Simulation summary

Rb4KF5 in I4/m, (110) face, 12.4 Å film | HSE06 | theoretical band gap: 6.29 eV
Mg2Cd3S4Se in R3m | HSE06 | a: 4.135 angstrom | lattice parameter c: 50.71 angstrom
Mg3PtGa3Ge2 in P-62m, (10-10) face, 17.5 Å film | r²SCAN+D3(BJ) | surface energy σ: 1.07 J/m^2
Sc2Zr3Zn2 in R3m | PBEsol | lowest Γ-point phonon frequency excluding acoustic modes (imaginary reported as negative): 76.08 cm⁻¹
Cd4ZnSeTe4 in R3m, (11-20) surface, 8.9 Å film | r2SCAN | electron affinity χ: 3.81 eV
InGaF6 in R-3, Si substitutional on In, 1 in 4 | r2SCAN | a: 5.094 angstrom | lattice parameter c: 13.73 angstrom | average distance from the dopant site to its 6 nearest neighbors: 1.713 angstrom | relative variation of the volume per atom: -0.976 %
MgTaRh2 in P4/mmm, (110) face, 8.6 Å film | HSEsol+SOC (remark: doubtful: it includes the strain energy of another functional's geometry) | surface energy σ: 2.08 J/m^2
Sc4GaTe2Se in P2/m, neutral Te vacancy (site 1 of 2), 32-atom cell, from the pure elements | SevenNet-0 (machine-learned potential) | ΔEf: 3.17 eV
wurtzstannite Cu2ZnSnS4, Hg substitutional on Zn, 1 in 4 | HSE06 | theoretical max. energy gap near EF: 1.157 eV | theoretical gap between the highest occupied and lowest unoccupied levels: 1.157 eV
TaCo3 in I4/mmm, Mo substituting for Ta, 12.5% Mo | r2SCAN | density of electronic states g(E) within roughly 0.4 eV on either side of the Fermi level: 0.877 states/eV per atom | spin polarisation in the vicinity of the Fermi level: -61.15 % | total spin moment ms of the cell: 22.58 μB | largest on-site spin moment: 1.332 μB
W2CrTeO12 in P1, neutral W vacancy (5-fold site), 32-atom cell | r²SCAN+rVV10 | total spin moment ms of the cell: 6 μB | largest on-site spin moment: 1.692 μB
Ti5Cu in Cmmm, (100) surface, 4.0 Å film | optB88-vdW | work function φ: 3.82 eV
CuAl8 in I4/mmm, (100) surface, 8.4 Å film | HSE06 | work function φ: 3.78 eV
Cs2ScCoBr6 in P-3m1, (10-10) face, 19.7 Å film | LDA | magnetization M: 0.20 Bohr magnetons per atom
MnRu2As in P4/mmm | r²SCAN+rVV10 | density of electronic states g(E) within roughly 0.4 eV on either side of the Fermi level: 0.508 states/eV per atom | spin polarisation in the vicinity of the Fermi level: 67.10 % | largest on-site spin moment: 3.611 μB
cubic perovskite BaZrO3, Si substitutional on O, 16.7% Si | HSE06 | theoretical max. energy gap near EF: 0.831 eV | theoretical gap between the highest occupied and lowest unoccupied levels: 0.000 eV [experiment: undoped BaZrO3 (cubic perovskite, Pm-3m): band gap 5.3 eV]
Si4C in I41/amd, (110) surface, 9.9 Å film | r2SCAN | density of electronic states g(E) within roughly 0.2 eV on either side of the Fermi level: 0.195 states/eV per atom
Ba2In2O5 in Pmm2, neutral H at an interstitial site, 36-atom cell | HSE06 | theoretical max. energy gap near EF: 0.670 eV | theoretical gap between the highest occupied and lowest unoccupied levels: 0.586 eV | total spin moment ms of the cell: 1 μB | largest on-site spin moment: 0.150 μB [experiment: Ba2In2O5 (Ima2): optical gap 2.94 eV (at an unstated temperature, by diffuse reflectance spectroscopy, on a polycrystal)]
MgLuAlO4 in R3m, neutral O vacancy (next to 1 Al and 3 Mg), 28-atom cell | HSE06 | theoretical max. energy gap near EF: 3.114 eV | theoretical gap between the highest occupied and lowest unoccupied levels: 3.114 eV
AlSb in F-43m | HSE06 | theoretical max. energy gap near EF: 1.767 eV | theoretical gap between the highest occupied and lowest unoccupied levels: 1.767 eV [experiment: band gap 1.6 eV (300 K)]
HfNi7As2 in I4/mmm | PET-OMAD-S (machine-learned potential) | mean atomic volume: 12.9 A^3/atom
CdHgS2 in P3m1, (11-20) face, 6.2 Å film | HSE12s (remark: doubtful: it includes the strain energy of another functional's geometry) | surface energy σ: 0.32 J/m^2
Nb2Pd9In in P4/mmm, Zn substitutional on Pd (site 4 of 4), 1 in 18 | r2SCAN | substitutional energy: 0.84 eV
Pd2Ni2AsP in P4mm | HSE06 | theoretical band gap: 0.00 eV
Cr2Pd3Pt5 in Pm | PBEsol (remark: not the ground state) | magnetization M: 0.44 Bohr magnetons per atom
SrGeN2 in P21/c, (001) face, 7.9 Å film | SCAN+rVV10 | ionisation energy: 3.40 eV
Mo3Ru5 in P-6m2, (11-20) face, 6.8 Å film | HSE06 (remark: doubtful: it includes the strain energy of another functional's geometry) | surface energy σ: 3.04 J/m^2
Mo4Al3 in I4/mmm, neutral Mo vacancy (next to 5 Al and 9 Mo), 35-atom cell | r2SCAN | density of electronic states g(E) within roughly 0.4 eV on either side of the Fermi level: 0.460 states/eV per atom
Ti4MnSe8 in I-4m2, neutral Ti vacancy, 26-atom cell | HISS | total spin moment ms of the cell: 10 μB | largest on-site spin moment: 4.389 μB
Nb2Ni7 in C2/m, (001) face, 17.6 Å film | r2SCAN | average nearest-neighbor distance ⟨dNN⟩: 2.394 angstrom | distance between the top and bottom atomic planes of the slab: 15.85 angstrom | separation of the closest pair of atoms: 2.269 angstrom
TiNiAl5 in P4/mmm, Pt substituting for Ni, 1 in 4 | PBEsol | density of electronic states g(E) within roughly 0.4 eV on either side of the Fermi level: 0.487 states/eV per atom
CuB2SnO6 in P-1, F substitutional on O (site 1 of 3), 1 in 18 | PBEsol | total spin moment ms of the cell: 2 μB | largest on-site spin moment: 0.501 μB